matlockite-type bismuth oxybromide, freestanding sheet, 3 layers | HSE06+D3 | calculated E_gap 3.25 eV [observed: bulk BiOBr (P4/nmm): band gap = 2.83 eV (powder, diffuse reflectance)]
ZnS (zinc sulfide) [No. 156], As atom occupying a Zn lattice site (site 1 of 8), 1 in 24 | PET-OMat-S (machine-learned potential) | substitution energy E_sub 3.40 eV
NiIn2 [No. 70] | r²SCAN | length of lattice vector a 5.284 Å | length of lattice vector b 9.499 Å | cell length c 17.48 Å | density ρ 8.732 g/cm³ | average nearest-neighbor distance 2.681 Å | minimum distance between any two atoms 2.652 Å
Pb4GeTe5 [I4] | AM05 | me* 0.28 m0
In6PSb5 [No. 8] | r²SCAN | calculated occupied-unoccupied gap 0.000 eV
CsTlTaCl6 [No. 156] | r²SCAN | calculated E_gap 0.00 eV
Ni (nickel), substitutional Nb, 1 in 27 | r²SCAN | length of lattice vector a 3.505 Å | ⟨dNN⟩ (dopant site, 12-fold coordination) 2.504 Å | relative variation of the volume per atom 2.526 %
CoNiCu3Al5 [No. 99], (110)-oriented surface, 6.2 Å film | PBEsol (remark: doubtful) | density of states within about 0.2 eV of the Fermi energy 0.428 states/eV per atom
YbZn11 [No. 141], Au atom occupying a Zn lattice site (site 1 of 3), 1 in 22 | r²SCAN (remark: doubtful: the average over energy may be far from the value at the Fermi level itself, and can even change the other way) | density of states within about 0.4 eV of the Fermi energy 1.105 states/eV per atom
Sn2PtS5Se [No. 8], freestanding sheet, 1 layer | rVV10 | cleavage energy 0.38 J/m²
Ga3NP2 [No. 44], neutral Ga monovacancy (next to 1 N), 30-atom cell | HSE06 (remark: doubtful: the k-mesh, or the interpolation on it, may be too coarse) | calculated occupied-unoccupied gap 0.100 eV
WCoNi2 [No. 119], neutral Ni on the W site, 32-atom cell | PBEsol | density of states within about 0.4 eV of the Fermi energy 1.025 states/eV per atom
Pt4Ni3Sn [No. 139] | PBEsol | formation enthalpy -0.21 eV per atom
CaCuAl [No. 139], (100)-oriented surface, 4.3 Å film | r²SCAN (remark: doubtful: it includes the strain energy of another functional's geometry) | γ_surf 1.01 J/m²
RbTlO [No. 12] | SevenNet-l3i5 (machine-learned potential) | volume per atom 27.2 Å³ per atom
ZrBr2I2 [No. 2], Ta atom occupying a Zr lattice site, 1 in 6 | HSE06+D3(BJ) | calculated occupied-unoccupied gap 1.456 eV | net magnetic moment of the simulation cell (spin only) 1 Bohr magnetons | maximum local spin moment 0.648 Bohr magnetons
gamma-Nb4N3 [No. 139], Fe atom occupying a Nb lattice site (5-fold site), 1 in 20 | PBEsol | density of states within about 0.4 eV of the Fermi energy 0.427 states/eV per atom | spin polarisation of the electronic states near the Fermi level -2.25 % | net magnetic moment of the simulation cell (spin only) 3.089 Bohr magnetons | maximum local spin moment 2.804 Bohr magnetons
La2PdIn2 [No. 12] | PBEsol | formation enthalpy -0.60 eV per atom
Ca2PtGe3 [No. 191], Na atom occupying a Ca lattice site (next to 8 Ge and 4 Pt), 1 in 8 | HSE06 | density of states within about 0.4 eV of the Fermi energy 0.222 states/eV per atom
VW3CN3 [No. 156] | PBEsol | volume per atom 9.7 Å³ per atom
Pb3Cd5S6Te2 [No. 8], Se atom occupying a S lattice site (site 2 of 6), 1 in 12 | AM05 (remark: doubtful: it includes the strain energy of another functional's geometry) | substitution energy E_sub 0.03 eV
ScGa3Al3N7 [No. 8], Cd atom occupying an Al lattice site (site 2 of 3), 1 in 9 | PBEsol0 | calculated max. energy gap near EF 2.630 eV | calculated occupied-unoccupied gap 1.695 eV | net magnetic moment of the simulation cell (spin only) 1 Bohr magnetons | maximum local spin moment 0.552 Bohr magnetons
TaNb2Mo3 [No. 38], (010)-oriented surface, 6.4 Å film | PBEsol | γ_surf 3.45 J/m²
CoNi3Cu2, (0001) thin film, about 12 Å thick, with Pt for the outermost Ni | MS1 | density of states within about 0.2 eV of the Fermi energy 0.697 states/eV per atom | maximum local spin moment 1.922 Bohr magnetons
Rb5Au3O2 [No. 55], (100)-oriented surface, 14.6 Å film | PBEsol | IP 2.65 eV
Ni3Sn [No. 194], Li atom occupying a Ni lattice site, 1 in 18 | r²SCAN | length of lattice vector a 5.255 Å | cell length c 4.215 Å | ⟨dNN⟩ (dopant site, 12-fold coordination) 2.619 Å | relative variation of the volume per atom 0.506 %
AuCuIn [No. 107], (110)-oriented surface, 9.6 Å film | optB88-vdW (remark: doubtful) | density of states within about 0.2 eV of the Fermi energy 0.335 states/eV per atom
Fe4Co3Pd [I41/amd] | PBEsol | volume per atom 11.6 Å³ per atom
Fr2TlRhF6 [No. 225], (110)-oriented surface, 9.8 Å film | r²SCAN | calculated E_gap 1.64 eV
Fe2Pt2Pd5 [No. 12], (100)-oriented surface, 8.2 Å film | r²SCAN | workfunction 4.65 eV
Nb2CSi [No. 194] | MGGAC | density of states within about 0.4 eV of the Fermi energy 0.348 states/eV per atom
Y6C2N [No. 12], neutral C monovacancy, 36-atom cell, from the pure elements | LDA (remark: doubtful: it includes the strain energy of another functional's geometry) | formation enthalpy 1.46 eV